{"compound": "KNaZn2F6", "space_group": "Fm-3m", "system": "-3% uniaxial strain along [001]", "method": "LAK", "hole mass (harmonic mean over directions) [m_e]": 1.133}
{"compound": "WMo", "space_group": "Cmme", "system": "+1% biaxial strain in the (100) plane", "method": "PBEsol", "remark": "doubtful", "energy relative to the unstrained cell [meV/atom]": 4.663}
{"compound": "ZrTi3O8", "space_group": "C222", "system": "+0.8% biaxial strain in the (010) plane", "method": "HSE03", "computed band gap [eV]": 3.41}
{"compound": "SiGe", "space_group": "Pnma", "system": "+1% uniaxial strain along [010]", "method": "AM05", "computed smallest direct gap [eV]": 0.173}
{"compound": "TiV2NbO8", "space_group": "Pm", "method": "LDA", "density of states within about 0.4 eV of the Fermi level [states/eV per atom]": 0.352, "spin polarisation near the Fermi level [%]": 40.60, "largest spin moment on one atom [μB]": 1.202}
{"compound": "W2Si3", "space_group": "Fmmm", "method": "PET-OMAD-S (machine-learned potential)", "volume [Å³/atom]": 14.3}
{"compound": "FeCoPtNi", "space_group": "Pmmm", "system": "-1% uniaxial strain along [010]", "method": "PBEsol", "lattice constant a [Å]": 3.599, "lattice constant b [Å]": 3.572, "lattice constant c [Å]": 3.696, "density [g/cm³]": 12.88, "mean distance to the nearest neighbour [Å]": 2.535, "shortest distance from Pt to its first shell of neighbours [Å]": 2.535}
{"compound": "MgSiO3", "space_group": "R3c", "system": "+3% uniaxial strain along [0001]", "method": "PBEsol", "volume [Å³/atom]": 8.7, "measured": "unstrained MgSiO3 (Pbca): volume = 10.42 Å³/atom (diffraction)"}
{"compound": "CaCl2", "space_group": "Fm-3m", "system": "+1% biaxial strain in the (001) plane", "method": "SevenNet-l3i5+D3(BJ) (machine-learned potential)", "volume [Å³/atom]": 25.1, "measured": "unstrained CaCl2 (Pnnm): volume = 28.09 Å³/atom (diffraction)"}
{"compound": "GeSiC2", "space_group": "R3m", "method": "r2SCAN+rVV10", "lattice constant a [Å]": 3.150, "lattice constant c [Å]": 20.99, "density [g/cm³]": 3.445, "mean distance to the nearest neighbour [Å]": 1.819}
{"compound": "Mg10CdPb", "space_group": "P-62m", "method": "LDA (VWN)", "density of states within about 0.4 eV of the Fermi level [states/eV per atom]": 0.392}
{"compound": "Ba2BiTaO6", "space_group": "Amm2", "method": "PBEsol", "remark": "doubtful", "mean electron mass [m_e]": 7.40}
{"compound": "MoCrB8", "space_group": "C2/m", "system": "at 6 GPa", "method": "PBE", "longest distance from Mo to its first shell of neighbours [Å]": 2.296, "change in volume [%]": -2.120}
{"compound": "ZnV2O6", "space_group": "C2", "system": "+0.75% biaxial strain in the (001) plane", "method": "PBEsol", "remark": "doubtful", "volume [Å³/atom]": 13.5}
{"compound": "AgAlSSe", "space_group": "R3m", "system": "+3% biaxial strain in the (0001) plane, other dimensions held", "method": "HSEsol", "computed band gap [eV]": 0.20}
{"compound": "RuNiAl2", "space_group": "P4/mmm", "method": "PBE", "remark": "doubtful: it includes the strain energy of another functional's geometry", "energy of formation [eV/atom]": -0.67}